First-principles data

Formula & Symmetry & System & experimental value & Method & Remark & Result \\
\hline
B2 RuAl & Pm-3m & -1.5% uniaxial strain along [111] & - & vdW-DF-cx & - & mean density of states in a window of roughly ±0.2 eV centred on EF 0.774 states/eV per atom; mean Fermi velocity ⟨vF⟩ 5.671 10⁵ m/s; orientationally averaged unscreened plasma frequency 7.886 eV; in-plane Drude plasma frequency 7.857 eV; c-axis Drude plasma frequency 7.943 eV; orientationally averaged ρλ figure of merit 5.529 10⁻¹⁶ Ω m² \\
B5N2P2As & I-4m2 & - & - & DFT (PBEsol) & - & lowest Γ-point phonon frequency excluding acoustic modes (imaginary reported as negative) 166.8 1/cm \\
BaZrP2O8 & P-3m1 & - & - & DFT (r2SCAN) & - & cell volume per atom 15 Å3/atom \\
ordered In0.2Al0.8Sb & R3m & - & - & DFT-LDA & - & cell volume per atom 29 Å3/atom \\
CrSeTe & P3m1 & - & - & r2SCAN+rVV10 & without LO-TO splitting & highest Γ-point phonon frequency 257 1/cm \\
Li2O & Pnma & - & Li2O (Fm-3m): volume = 8.23 Å³/atom (diffraction) & vdW-DF2 & - & cell volume per atom 8 Å3/atom \\
Sr2GaO4 & I4/mmm & lattice fixed to that of Sr2AlO4 & - & DFT (PBEsol) & without LO-TO splitting & highest Γ-point phonon frequency 720 1/cm \\
PbFI & P4/nmm & - & - & LDA+SOC & doubtful: it includes the strain energy of another functional's geometry & ΔHf -1.7 eV/atom \\
YNi & P2_1/m & - & - & DFT-LDA & - & mean density of states in a window of roughly ±0.4 eV centred on EF 0.774 states/eV per atom \\
LuInSe2 & R-3m & - & - & DFT-LDA & doubtful: it includes the strain energy of another functional's geometry & ΔHf -1.2 eV/atom \\
LaIrBiO6 & P312 & - & - & hybrid DFT (HSE06) & - & calculated band-gap energy 0.0 eV \\
InYO2 & R-3m & - & - & DFT (PBEsol) & - & elastic stiffness c13 80.42 GPa; elastic stiffness c33 261.6 GPa; elastic stiffness c44 24.91 GPa; ν (Hill average) 0.348; longitudinal sound speed in the polycrystalline material 5.208 km s⁻¹; polycrystalline transverse sound velocity 2.512 km s⁻¹ \\